MACE-MPA-0 (machine-learned potential) predicts that double perovskite LiSr2ReO6 (space group Fm-3m) has a volume per atom of 12 A^3/atom.

AM05 gives tetragonal barium titanate (space group P4mm) a volume per atom of 13 A^3/atom. When it is measured, the volume is 12.86 Å³/atom (diffraction).

DFT-r2SCAN gives rocksalt molybdenum mononitride a volume per atom of 10 A^3/atom. Experimentally, MoN (P63mc) has a volume of 10.01 Å³/atom (diffraction).

DFT-PBE gives hexagonal Al₂Ni₃Tm (space group P6/mmm) a volume per atom of 15 A^3/atom.

WC gives rock-salt GeSe (space group Fm-3m) a volume per atom of 22 A^3/atom. In the lab, GeSe (Pnma) shows a volume of 22.91 Å³/atom (diffraction).

GFN1-xTB (tight binding) predicts that WMoS2Se2 (space group P3m1) (+1% uniaxial strain along [11-20]) has a volume per atom of 18 A^3/atom.

EAM (force field) predicts that L10 AuCu (space group P4/mmm) (at 6 GPa) (remark: doubtful: it relaxed to a cell whose proportions differ from the given one's by over 8%) has a volume per atom of 14 A^3/atom. When AuCu (P4/mmm) at ambient pressure is measured, the volume is 14.39 Å³/atom (diffraction).

DFT-PBEsol predicts that high-temperature tetragonal niobium oxyphosphate has a volume per atom of 12 A^3/atom. Measurements on NbPO5 (P4/n) find a volume of 11.97 Å³/atom (298 K, diffraction).

PET-OMat-S (machine-learned potential) predicts that SrEuTi2O6 (space group Fm-3m) (at 9 GPa) has a volume per atom of 12 A^3/atom.

DFT (LDA) predicts that zinc-blende GaSb (space group F-43m) (at 3 GPa) has a volume per atom of 26 A^3/atom.

DFT-PBE gives monoclinic Ge₂Si₂Ti₃Zr (space group Pm) (-0.8% biaxial strain parallel to (010)) a volume per atom of 16 A^3/atom.

PET-OMat-S (machine-learned potential) predicts that cubic CdCo₃N (space group Pm3̄m) has a volume per atom of 11 A^3/atom. In the lab, it shows a volume of 11.34 Å³/atom (diffraction).

PBE+U gives orthorhombic CdEuPt (space group Pnma) a volume per atom of 24 A^3/atom.

PET-OMat-S (machine-learned potential) predicts that Ga4PAs3 (space group Pc) (+2% biaxial strain in the (010) plane) has a volume per atom of 24 A^3/atom.

r2SCAN+rVV10 predicts that tetragonal Cd₂Te₃Zn (space group I4̄m2) has a volume per atom of 32 A^3/atom.

DFT (LDA) gives rocksalt titanium nitride (space group Fm3̄m) (-1.5% strain applied along the [001] axis) a volume per atom of 9 A^3/atom. Experiment gives unstrained TiN (Fm-3m) a volume of 9.51 Å³/atom (diffraction).

PET-MAD-S 1.6 (machine-learned potential) predicts that cubic CdLiPtSn (space group F4̄3m) has a volume per atom of 17 A^3/atom.

PET-OMAD-S (machine-learned potential) gives Cs2HfI6 (space group Fm-3m) (+2% biaxial strain in the (110) plane) a volume per atom of 44 A^3/atom. When unstrained Cs2HfI6 (Fm-3m) is measured, the volume is 43.46 Å³/atom (diffraction).

MACE-MPA-0 (machine-learned potential) predicts that tetragonal O₆PbRuSr₂ (space group I4/m) has a volume per atom of 14 A^3/atom.

GFN1-xTB (tight binding) predicts that trigonal Al₂As₂GaP (space group P3m1) (-1.2% biaxial strain parallel to (0001)) has a volume per atom of 22 A^3/atom.

DFT-r2SCAN predicts that rhombohedral AlAs₆Ga₅ (space group R3) (+3.6% biaxial strain parallel to (0001)) has a volume per atom of 24 A^3/atom.

DFT-PBE gives ScLaAl2O6 (space group P-3m1) a volume per atom of 12 A^3/atom.

DFT-PBE gives cubic Ge₃Sn (space group Fm3̄m) a volume per atom of 22 A^3/atom.

SevenNet-0 (machine-learned potential) predicts that face-centered cubic niobium has a volume per atom of 19 A^3/atom. In experiments on Nb (Im-3m), the volume is 17.98 Å³/atom (diffraction).

DFT-PBE predicts that NiAuPb4 (space group I422) has a volume per atom of 25 A^3/atom.

DFT-r2SCAN gives monoclinic CN₃Ti₈ (space group P2/m) (at 3 GPa) a volume per atom of 12 A^3/atom.

DFT-PBEsol gives AlB2 (space group P6/mmm) a volume per atom of 8 A^3/atom.

vdW-DF-cx gives cubic strontium zirconate a volume per atom of 14 A^3/atom. Experimentally, SrZrO3 (Pnma) has a volume of 13.79 Å³/atom (diffraction).

DFT-PBE gives Cr3P (space group I-42m) (-1% biaxial strain in the (110) plane) a volume per atom of 11 A^3/atom.

PET-OMat-S (machine-learned potential) predicts that trigonal C₄Nb₃Ta₃Ti₂ (space group P3m1) (-0.5% strain applied along the [0001] axis) has a volume per atom of 14 A^3/atom.

SevenNet-l3i5 (machine-learned potential) predicts that orthorhombic AsMg₃P (space group Pmm2) (+1.5% biaxial strain parallel to (010)) has a volume per atom of 24 A^3/atom.

PBE+D3(BJ) gives VSnTe4 (space group P3m1) a volume per atom of 28 A^3/atom.